Calculated properties

When a two-dimensional crystal of MgAl₂H₈ (magnesium aluminum hydride) is calculated with PBEsol, the lattice parameter along the a axis is 5.204 Å and the thickness d from the bottommost to the topmost atom is 6.820 Å.

Experiment gives CoF2 (P42/mnm) a = 4.69, c = 3.19 Å (rutile, 300 K, quoted from earlier structural studies). When rutile-type cobalt fluoride is calculated with PBE, the lattice parameter along the a axis is 4.736 Å and the lattice constant c is 3.218 Å.

We ran PBE on TaW (Pm-3m) and found that its lattice parameter along the a axis is 3.243 Å.

We ran PBE on Mo substituting for Nb in Li2TaNbO6 (R-3) (1 in 4) and found that its lattice parameter along the a axis is 5.203 Å, its lattice constant c is 13.85 Å, its average distance from the impurity site to the 6 nearest atoms is 1.961 Å and its ΔV/V (per-atom volumes) is -0.311 %.

We ran PBEsol on ZnAl4HfN6 (Cm) and found that its lattice parameter along the a axis is 5.585 Å, its b is 9.679 Å, its lattice constant c is 5.039 Å, its density is 5.314 g/cm³, its mean nearest-neighbour distance is 1.910 Å and its avg. distance from Zn to its 4 NNs is 2.068 Å.

We ran PBEsol on ZrTi₂Cr₂N₅ (zirconium titanium chromium nitride) (R3m, no. 160) and found that its lattice parameter along the a axis is 3.019 Å and its lattice constant c is 35.97 Å.

We ran PBE+D3(BJ) on ordered AlTe₀.₅Se₀.₅ (R3m, no. 160) and found that its lattice parameter along the a axis is 3.903 Å and its lattice constant c is 24.97 Å.

When NbN (cubic, Fm-3m) is measured, the density is 8.36 g/cm³. When NbN (niobium mononitride) (I4₁md, no. 109) is calculated with PBE, the lattice parameter along the a axis is 2.912 Å, the lattice constant c is 10.34 Å, the density is 8.104 g/cm³, the mean nearest-neighbour distance is 2.225 Å and the avg. distance from Nb to its 6 NNs is 2.240 Å.